[SOGGA11] MgCdHg₂Se₄ in I4̄2m (remark: without LO-TO splitting): highest zone-center phonon frequency = 246 cm-1
[PET-OMat-S (machine-learned potential)] rock-salt GaTe in Fm3̄m (remark: without LO-TO splitting): highest zone-center phonon frequency = 69 cm-1; vs measured: GaTe (monoclinic layered, C2/m): highest zone-centre phonon = 280 cm⁻¹ (300 K, Raman spectroscopy)
[PET-OMAD-S (machine-learned potential)] TaRu₂Ti in Fm3̄m (remark: without LO-TO splitting): highest zone-center phonon frequency = 236 cm-1
[PBEsol] RhPdZnAl in P4mm, [110] axis strained uniaxially by -1.5% (remark: without LO-TO splitting): highest zone-center phonon frequency = 335 cm-1
[PET-OMat-S (machine-learned potential)] Ti2Cu2Si2AsP in P4mm (remark: without LO-TO splitting): highest zone-center phonon frequency = 338 cm-1
[r2SCAN] MgCdO₂ in R3̄m (remark: without LO-TO splitting): highest zone-center phonon frequency = 517 cm-1
[r2SCAN] LaNiRuSi₂ in I4̄m2 (remark: without LO-TO splitting): highest zone-center phonon frequency = 390 cm-1
[PBEsol] Ti₂NbV₂Fe in C2/m, biaxial ε∥ = -3%, (100) plane (remark: without LO-TO splitting): highest zone-center phonon frequency = 407 cm-1
[vdW-DF3-opt2] SiO2 in P-3m1 (remark: without LO-TO splitting): highest zone-center phonon frequency = 828 cm-1; vs measured: SiO2 (rutile (stishovite), P42/mnm): highest zone-centre phonon = 967 cm⁻¹ (Raman scattering)
[PBEsol] Ta4Rh3 in P6/mmm (remark: without LO-TO splitting): highest zone-center phonon frequency = 318 cm-1
[r2SCAN] Al₄N₃P in P4̄3m, biaxial ε∥ = +2.25%, (001) plane (remark: without LO-TO splitting): highest zone-center phonon frequency = 592 cm-1
[MEAM (force field)] CoMn3Ni4 in P4/mmm, +2.4% uniaxial strain along [110] (remark: not the ground state; without LO-TO splitting): highest zone-center phonon frequency = 289 cm-1